DFT results

We ran r2SCAN meta-GGA on alpha-TiO (space group C2/m, No. 12) (ε_biax = +2% in the (001) plane) and found that its a is 9.506 Å, its unit cell dimension b is 4.219 Å, its unit-cell parameter c is 5.763 Å, its crystal density is 4.814 g/cm3, its average nearest-neighbor distance ⟨d_NN⟩ is 2.059 Å and its shortest bond length from O to its first coordination sphere is 1.981 Å. When TiO (monoclinic vacancy-ordered TiO, C2/m) is measured, a = 5.862, b = 4.143, c = 9.342 Å (A12/m1 setting, X-ray powder diffraction, on the paper's own axes). When unstrained TiO (α, monoclinic, C2/m) is measured, the density is 4.93 g/cm³ (theoretical density).

We ran MACE-MPA-0 (machine-learned potential) on Zr2LaNaO6 (space group Pmma, No. 51) (Pmma site ordering, fraction of unlike pairs = 33%) and found that its energy relative to the Imm2 ordering is -25.77 meV/atom.

When PbSrIr2O6 (space group P-6m2) is calculated with DFT-LDA, the D(E) averaged from about 0.2 eV below to about 0.2 eV above E_F is 0.459 states/eV per atom.

We ran DFT (PBE) on alpha-MoB2 and found that its E_form is -0.29 eV/atom. As measured, it has a formation enthalpy of -96.2 kJ/mol, or -0.332 eV/atom (hexagonal, 298 K).

We ran r2SCAN meta-GGA on B2 CoSi and found that its total magnetic moment per atom is 0.46 μB/atom.

We ran LDA (VWN) on AlBP2 (space group P3m1, No. 156) and found that its calculated band gap is 0.31 eV.

When InGaO3 (space group P63/mmc, No. 194) (keeping the ScInO3 lattice) is calculated with DFT (PBEsol), the electron effective mass m* is 0.14 m0.

We ran PBE+D3(BJ) on AuBr (space group P42/ncm, No. 138) (-2% [100] uniaxial strain) and found that its E_strain is 0.494 meV/atom and its uniaxial stress (tension positive) is -0.279 GPa.

We ran SevenNet-l3i5 (machine-learned potential) on Al2CoRu (space group P4/mmm, No. 123) (ε_biax = -1.6% in the (001) plane) and found that its E_strain is 6.613 meV/atom and its mean in-plane normal stress in the tension-positive convention is -5.276 GPa.

When MoTaS4 (space group C2/m, No. 12) (+1.5% [010] uniaxial strain) is calculated with PBE+D3(BJ), the a is 24.44 Å, the unit cell dimension b is 3.281 Å, the unit-cell parameter c is 5.584 Å, the crystal density is 6.169 g/cm3, the average nearest-neighbor distance ⟨d_NN⟩ is 2.423 Å and the shortest bond length from S to its first coordination sphere is 2.412 Å.

When WNbO4 (space group Cmmm, No. 65) (+1.6% strain along [010], no Poisson relaxation) is calculated with DFT (PBEsol), the D(E) averaged from about 0.2 eV below to about 0.2 eV above E_F is 0.484 states/eV per atom, the E_strain is 4.955 meV/atom and the uniaxial stress (tension positive) is 9.143 GPa.

When Tl2OsBr6 (space group Fm-3m) is calculated with MACE-MPA-0 (machine-learned potential) (remark: without LO-TO splitting), the highest phonon wavenumber at q = 0 (without LO–TO splitting) is 205 1/cm.